First-principles data

We ran DFT (r2SCAN) on copper aluminum selenide (CuAlSe2) (P3m1) and found that its volume per atom is 21.9 Å³ per atom. Measurements on CuAlSe2 (I-42d) find a volume of 21.54 Å³/atom (diffraction).
When Cs2AgBiCl6 double perovskite (Fm-3m) is calculated with rev-vdW-DF2, the volume per atom is 31.8 Å³ per atom. Experiment gives it a volume of 31.43 Å³/atom (293 K, diffraction).
We ran hybrid DFT (HSE06) on intermetallic NiAgAl2 (R3m) and found that its volume per atom is 14.8 Å³ per atom.
When intermetallic In2Sn (C2/m) is calculated with DFT (r2SCAN), the volume per atom is 26.7 Å³ per atom.
We ran DFT (r2SCAN) on TaHfV2N4 (Pmm2) and found that its volume per atom is 10.0 Å³ per atom.
We ran MS1 on PbGeAs2 (I-42d) and found that its volume per atom is 26.3 Å³ per atom.
We ran MACE-MPA-0 (machine-learned potential) on palladium sulfide (Pd3S) (Cmcm) and found that its volume per atom is 16.0 Å³ per atom.
We ran TPSS on P-Ti3AlC (-1.2% (001) biaxial strain) and found that its volume per atom is 14.2 Å³ per atom.
We ran DFT-LDA on tantalum tungsten tin telluride (Ta2WSnTe8) (P3m1) and found that its volume per atom is 25.9 Å³ per atom.
When ZrHfCN (I-4m2) is calculated with DFT (PBEsol), the volume per atom is 12.0 Å³ per atom.
When magnesium thallium gallium nitride (Mg6TlGaN) (F-43m) is calculated with hybrid DFT (HSE06), the volume per atom is 18.6 Å³ per atom.
We ran DFT (r2SCAN) on silver copper sulfide (AgCuS) (Cmcm) and found that its volume per atom is 18.3 Å³ per atom. Experimentally, it has a volume of 18.00 Å³/atom (diffraction).